Computed values

Crystal & Space group & System & Theory & Atomic volume [A^3/atom] & experiment \\
\hline
Ca6Sn2O & Fm-3m & - & DFT-PBEsol & 26 & - \\
La$_3$GeSeS & C2, no. 5 & - & BEEF-vdW & 29 & - \\
BaAs$_2$P & C2/m, no. 12 & - & MACE-MPA-0 (machine-learned potential) & 27 & - \\
ordered Ga$_{0.4}$Al$_{0.6}$As & R3m, no. 160 & at 4 GPa & GFN1-xTB (tight binding) & 21 & - \\
CrVMoNbC$_2$ & P4mm, no. 99 & - & LAK & 12 & - \\
Zn$_2$LaSb & P4/mmm, no. 123 & - & MACE-MPA-0 (machine-learned potential) & 24 & - \\
Sn$_4$Si$_3$C & P3m1, no. 156 & - & GFN1-xTB (tight binding) & 23 & - \\
ordered GeSe$_{0.5}$Te$_{0.5}$ & R3m, no. 160 & +1% biaxial strain in the (0001) plane & rev-vdW-DF2 & 27 & - \\
WZn$_3$N$_4$ & I-42m, no. 121 & -1% biaxial strain in the (100) plane & DFT-PBEsol & 12 & - \\
ScY$_2$Si$_6$ & P6/mmm, no. 191 & - & PET-OMAD-S (machine-learned potential) & 18 & - \\
Ga$_2$AgCuBr$_8$ & C2, no. 5 & at 1.5 GPa & DFT-PBEsol & 27 & - \\
Pt$_3$Se$_4$Te$_2$ & P3m1, no. 156 & -0.8% uniaxial strain along [11-20] & r2SCAN+D3(BJ) & 22 & - \\
ordered In$_{0.5}$Ga$_{0.5}$As$_{0.25}$Sb$_{0.75}$ & P-4m2, no. 115 & - & r2SCAN+SOC & 30 & - \\
CaMg2PAs & P3m1 & - & DFT-HSE06 & 22 & - \\
HgAu$_2$SiS$_4$ & I-42m, no. 121 & - & DFT-r2SCAN & 22 & - \\
Cu$_4$RuNb & F-43m, no. 216 & - & MS-B86bl & 13 & - \\
AlTlZnSe$_3$Te & P1, no. 1 & -0.5% biaxial strain in the (001) plane & DFT-r2SCAN & 28 & - \\
AlGaSrS$_4$ & P4/nbm, no. 125 & - & rMS-RPBEl & 25 & - \\
Na4Cl3Br & Pm-3m & - & r2SCAN+D3(BJ)-ATM & 23 & - \\
AgScO$_2$ & P6$_3$/mmc, no. 194 & -0.5% biaxial strain in the (0001) plane & DFT-PBEsol & 13 & - \\
IrLaH$_6$ & R-3m, no. 166 & - & DFT-r2SCAN & 9 & - \\
VNbSc$_2$Si$_2$ & P-4m2, no. 115 & - & MACE-MPA-0 (machine-learned potential) & 17 & - \\
BaS$_2$ & I4/mcm, no. 140 & - & DFT-r2SCAN & 28 & BaS2 (C2/c): volume 29.04 Å³/atom (diffraction) \\
TiZr$_2$Y$_3$N$_6$ & C2/m, no. 12 & - & vdW-DF3-opt1 & 13 & - \\
AlB$_2$N$_3$ & Cmc2$_1$, no. 36 & +2% biaxial strain in the (001) plane & DFT-r2SCAN & 7 & - \\
Sn$_2$PtHfS$_8$ & C2/m, no. 12 & - & DFT-PBEsol & 22 & - \\
ZrTiSe2Te2 & P3m1 & -0.5% uniaxial strain along [11-20] & HSE06+D3(BJ) & 24 & - \\
L12 TaRh3 & Pm-3m & - & BEEF-vdW & 15 & volume 14.38 Å³/atom (diffraction) \\
Al$_2$Pt$_3$PdZr$_2$ & P3m1, no. 156 & - & r2SCAN+SOC & 17 & - \\
rock-salt HfN & Fm-3m, no. 225 & +2% biaxial strain in the (111) plane & r2SCAN+D3(BJ)-ATM+SOC & 12 & unstrained HfN (Fm-3m): volume 11.53 Å³/atom (diffraction) \\
BaRaSe2 & Pmmm & 3 + 3 superlattice & DFT-PBEsol & 37 & - \\
BaAlSb2O8 & P-3m1 & - & DFT-PBEsol & 16 & - \\